Task: estimate the r2SCAN result for zinc-blende cadmium selenide.
Answer: volume 29 Å³ per atom
Measurements on CdSe (P63mc) find a volume of 28.05 Å³/atom (diffraction).

Q: What does r2SCAN give for tetragonal cesium cadmium arsenide CsCd₂As₂ in No. 139?
A: The volume is 30 Å³ per atom.

Q: What does r2SCAN give for triclinic Zn₂B₂O₅ in No. 2?
A: The volume is 10 Å³ per atom.

Task: estimate the optB86b-vdW result for PbCl2-type tin(II) chloride.
Answer: volume 26 Å³ per atom
In the lab, it shows a volume of 26.49 Å³/atom (diffraction).